(110)-oriented Ca$_2$CdAsBi surface (Cmc2$_1$), slab thickness = 8.6 Å by r²SCAN => calculated direct band gap 0.658 eV
Na3Cu2SbO6 (C2/m), Bi substituting for Cu, 1 in 6 by GGA-PBEsol (remark: not the ground state) => net spin magnetic moment per cell 4 Bohr magnetons, maximum site-projected spin moment 0.550 Bohr magnetons
Sr$_2$SnO$_4$ (Cmce) by HSE => calculated largest gap near E$_F$ 4.673 eV, calculated E$_{LUMO}$ − E$_{HOMO}$ 4.673 eV [experimental value: optical gap 4.6 eV (roughly, at an unstated temperature, by optical absorption)]
Ag$_2$CdGeS$_4$ (I$\bar{4}$) by PET-OMat-S (machine-learned potential) => volume 23.7 Å³/atom
(0001)-oriented NpPd$_3$ surface (P6$_3$/mmc), slab thickness = 7.1 Å by MACE-MPA-0 (machine-learned potential) => E$_{surf}$ 1.11 J m⁻²
(110)-oriented MnCo$_3$B$_2$ surface (Fmm2), slab thickness = 3.6 Å by HSE03 => N(E) within ~0.2 eV of E$_F$ 0.341 states/eV per atom, spin polarisation in the vicinity of the Fermi level -0.74 %, maximum site-projected spin moment 3.995 Bohr magnetons
Ga$_4$Al$_3$InAs$_6$Sb$_2$ (Cm) by r²SCAN => E$_f$ -0.40 eV per atom
H$_{6}$IrK$_{2}$Rb (No. 225), V$_{\mathrm{H}}$ (q = 0) defect, 30-atom cell, chemical potentials of the pure elements by LDA (remark: doubtful: it includes the strain energy of another functional's geometry) => defect formation enthalpy ΔH$_f$ 2.01 eV
CsAuH$_3$ (I4/mmm), $\mathrm{Sr_{Cs}}$, 1 in every 6 substituted by HSE (remark: doubtful: it includes the strain energy of another functional's geometry) => substitution energy E$_{sub}$ 0.66 eV
NbTe5 (Cmcm), sheet, 1 layer by LDA => N(E) within ~0.2 eV of E$_F$ 0.427 states/eV per atom
(110)-oriented Cs$_2$NaCrF$_6$ surface (Fm$\bar{3}$m), slab thickness = 9.2 Å by r2SCAN+rVV10 => total magnetic moment per atom 0.30 Bohr magnetons per atom
Li$_2$HfTeO$_6$ (R3), neutral $\mathrm{V_{Hf}}$, 70-atom supercell, elemental reference states by HSE (remark: doubtful: it includes the strain energy of another functional's geometry) => defect formation enthalpy ΔH$_f$ 18.38 eV
Pt8Te (I4/mmm), (001) surface, 7.9 Å film by r2SCAN+SOC (remark: doubtful: it includes the strain energy of another functional's geometry) => E$_{surf}$ 1.58 J m⁻²
TaWAu, (100) surface slab, approximately 8 Å thick, with Pt on the outermost Au sites by HSE => N(E) within ~0.2 eV of E$_F$ 0.462 states/eV per atom
(100)-oriented Sc$_2$Ru$_3$Al surface (Cmmm), slab thickness = 4.3 Å by HSE => calculated electronic band gap 0.00 eV
Ti3B2 (P4/mbm), neutral C interstitial, 30-atom cell by r²SCAN => maximum host-atom displacement 0.294 Å
MgTi$_2$Pd$_9$ (P4/mmm), neutral $\mathrm{Pd_{Mg}}$, supercell size: 48 atoms by r²SCAN => N(E) within ~0.4 eV of E$_F$ 0.611 states/eV per atom
W$_4$Ag (I4/m), $\mathrm{Pd_{Ag}}$, 1 in every 5 substituted by r²SCAN => substitution energy E$_{sub}$ -1.20 eV
MgZrTa$_2$O$_8$ (P2), $\mathrm{F_{O}}$ (site 2 of 4), 1 in every 16 substituted by GGA-PBEsol (remark: doubtful: differences from other cells or methods may come from unequal k-meshes, smearings or other settings) => maximum site-projected spin moment 0.213 Bohr magnetons
GaGeSe (R$\bar{3}$m), 2D form, 1 ML by LDA => ionization energy 5.05 eV
(010)-oriented Cu$_2$CdSiSe$_3$Te surface (Cm), slab thickness = 4.1 Å by HSE => calculated electronic band gap 2.34 eV
Mg$_3$S$_2$Se (Cc) by DD-RSH-CAM => calculated largest gap near E$_F$ 5.009 eV, calculated E$_{LUMO}$ − E$_{HOMO}$ 5.009 eV
Hg$_3$Se$_2$Cl$_2$ (I2$_1$3), $\mathrm{As_{Se}}$, 1 in every 8 substituted by GGA-PBEsol => a 9.147 Å, average distance from the dopant site to its 3 nearest neighbors 2.517 Å, change in average atomic volume 1.768 %
KLiCu2Cl4 (I222) by LDA => electron effective mass 0.59 m₀
β-Li$_3$PO$_4$, $\mathrm{Br_{O}}$ (site 3 of 3), 1 in every 16 substituted by LAK (remark: doubtful: it includes the strain energy of another functional's geometry) => substitution energy E$_{sub}$ 6.65 eV
MgHfAs$_2$ (R3m), $\mathrm{Se_{As}}$ (site 1 of 2), 1 in every 32 substituted by r²SCAN => N(E) within ~0.4 eV of E$_F$ 0.211 states/eV per atom
Al$_4$Se$_4$TeS (Pmm2) by PET-OMat-S+D3(BJ) (machine-learned potential) => E$_f$ -0.77 eV per atom
Li$_2$SeI$_6$ (R$\bar{3}$), 2D form, 2-layer-thick film by MS0 => ionization energy 6.59 eV
Al$_7$P$_2$As$_5$ (I$\bar{4}$m2), neutral $\mathrm{V_{Al}}$ (site 1 of 4), 70-atom supercell, elemental reference states by r²SCAN => defect formation enthalpy ΔH$_f$ 4.61 eV
Hg4SrZn3O8 (R-3m) by GGA-PBEsol => bulk elastic modulus 97 GPa
(001)-oriented LiInSi$_2$O$_6$ pyroxene surface, slab thickness = 7.6 Å by GGA-PBEsol => E$_{surf}$ 1.41 J m⁻²
tetragonal perovskite SnTiO3 (P4mm), Al substituting for Sn, 10% Al by HSE => calculated largest gap near E$_F$ 2.115 eV, calculated E$_{LUMO}$ − E$_{HOMO}$ 0.000 eV, net spin magnetic moment per cell 1 Bohr magnetons, maximum site-projected spin moment 0.164 Bohr magnetons [experimental value: undoped SnTiO3 (R-3): band gap 1.82 eV (powder, diffuse reflectance)]